Calculated properties

Calculations on kaliochalcite (KCu₂H₃S₂O₁₀) with r2SCAN yield a calculated band gap of 1.51 eV. As measured, NaScTe2 (R-3m) has a band gap of 1.2 eV (powder, optical absorption). With HSE06, we obtain for NaScTe₂ [R3̄m, No. 166] a calculated band gap of 1.41 eV. With HSE06, we obtain for Hf3V2O8 [P2/c] a calculated band gap of 2.75 eV. In experiments on Ca2SnS4 (orthorhombic), the band gap is 2.32 eV. Calculations on Ca₂SnS₄ [Pbam, No. 55] with r2SCAN+rVV10 yield a calculated band gap of 1.08 eV.